First-principles data

r2SCAN gives tavorite Fe(SO₄)F in C2/c a cell volume per atom of 11.8 Å³ per atom.

HSEsol predicts that GeTe in R3̄m has a cell volume per atom of 28.7 Å³ per atom. When GeTe (Fm-3m) is measured, the volume is 27.16 Å³/atom (diffraction).